{"compound": "trigonal Al₃Ga₂InAs₆", "space_group": "P3m1, #156", "system": "+0.8% [112̄0] uniaxial strain", "method": "DFT (PBEsol)", "volume [Å³/atom]": 23.9}
{"compound": "cubic ZnUSr₂O₆", "space_group": "Fm3̄m, #225", "method": "PET-OMat-S (machine-learned potential)", "shear modulus (Hill average) [GPa]": 42.62, "Young's modulus (Hill average) [GPa]": 113.8, "elastic constant C11 [GPa]": 172.2, "elastic constant C12 [GPa]": 86.19, "elastic constant C44 [GPa]": 42.34, "Poisson's ratio (Hill average)": 0.335}
{"compound": "orthorhombic FeV", "space_group": "Imma, #74", "method": "DFT (PBEsol)", "volume [Å³/atom]": 11.4, "expt.": "FeV (Pm-3m): volume 12.32 Å³/atom (diffraction)"}
{"compound": "trigonal VHf₂SSe₅", "space_group": "P3m1, #156", "method": "TM", "remark": "doubtful: it includes the strain energy of another functional's geometry", "formation energy [eV/atom]": -1.15}
{"compound": "Ga2S3", "space_group": "I41md", "method": "r2SCAN meta-GGA", "electron effective mass [m_e]": 0.32}
{"compound": "cubic Bi₂SnHg", "space_group": "Fm3̄m, #225", "method": "WC", "remark": "doubtful", "density of states within about 0.2 eV of the Fermi level [states/eV per atom]": 0.664, "mean Fermi velocity [10⁵ m/s]": 8.116}
{"compound": "hexagonal Pb₃Au₂", "space_group": "P6₃/mmc, #194", "method": "HSE06 hybrid DFT", "bulk modulus [GPa]": 59}
{"compound": "TaMoFe4", "space_group": "P-3m1", "method": "EAM (force field)", "remark": "without LO-TO splitting", "highest zone-center phonon [cm-1]": 427}
{"compound": "monoclinic Y₃PS₂", "space_group": "C2/c, #15", "method": "MACE-MPA-0 (machine-learned potential)", "volume [Å³/atom]": 21.8}
{"compound": "rhombohedral InHf₂N", "space_group": "R3̄m, #166", "system": "under uniaxial strain of +2% in the [112̄0] direction, other dimensions fixed", "method": "MS1", "density of states within about 0.2 eV of the Fermi level [states/eV per atom]": 0.396}
{"compound": "orthorhombic InPd₂Pt₃", "space_group": "Fddd, #70", "method": "DFT (PBEsol)", "volume [Å³/atom]": 15.5}
{"compound": "rhombohedral ZnSn₄Te₅", "space_group": "R3̄m, #166", "method": "OFR2", "theoretical band gap [eV]": 0.00}
{"compound": "ScZr2Au3Al3", "space_group": "Amm2", "system": "on the lattice of ScZr2Cu3Al3", "method": "r2SCAN+SOC", "density of states within about 0.2 eV of the Fermi level [states/eV per atom]": 0.336}
{"compound": "trigonal BiSnCu₂", "space_group": "P3m1, #156", "method": "r2SCAN meta-GGA", "density of states within about 0.4 eV of the Fermi level [states/eV per atom]": 0.360}
{"compound": "powellite (calcium molybdate)", "system": "(100)-plane biaxial strain: +1.6%, cell clamped out of plane", "method": "DFT (PBEsol)", "electron effective mass [m_e]": 2.54}
{"compound": "PdCuAsSeS", "space_group": "Cmc21", "method": "r2SCAN meta-GGA", "formation energy [eV/atom]": -0.36}
{"compound": "AlCu7", "space_group": "P2/m", "method": "r2SCAN meta-GGA", "density of states within about 0.2 eV of the Fermi level [states/eV per atom]": 0.275}
{"compound": "Co2Cu5", "space_group": "R-3m", "method": "DFT (PBEsol)", "volume [Å³/atom]": 11.1}
{"compound": "trigonal MnPbBa₂O₆", "space_group": "P3̄m1, #164", "system": "↑↑↓", "method": "optPBE-vdW", "remark": "doubtful", "energy relative to the parallel start [meV per Mn atom]": -29.26}
{"compound": "cubic BaKP", "space_group": "F4̄3m, #216", "method": "DFT-LDA", "hole mass (harmonic mean over directions) [m_e]": 1.067, "shear modulus (Hill average) [GPa]": 12.61, "Young's modulus (Hill average) [GPa]": 33.51, "elastic constant C11 [GPa]": 59.51, "elastic constant C12 [GPa]": 19.11}
{"compound": "hexagonal Pb₃ZnLa₅", "space_group": "P6₃/mcm, #193", "system": "(0001) in-plane biaxial strain of +1.6%", "method": "HSE06 hybrid DFT", "density of states within about 0.4 eV of the Fermi level [states/eV per atom]": 0.832}
{"compound": "cubic Cu₂NbMg", "space_group": "Fm3̄m, #225", "method": "PET-OMat-S (machine-learned potential)", "lowest optical phonon at the zone centre (negative if imaginary) [cm⁻¹]": 132.2}
{"compound": "tetragonal AgPd₂Sb", "space_group": "P4/mmm, #123", "method": "r2SCAN meta-GGA", "lowest optical phonon at the zone centre (negative if imaginary) [cm⁻¹]": -33.53}
{"compound": "rhombohedral CBrN", "space_group": "R3m, #160", "method": "r2SCAN+D3(BJ)", "remark": "doubtful", "electron effective mass [m_e]": 1.18}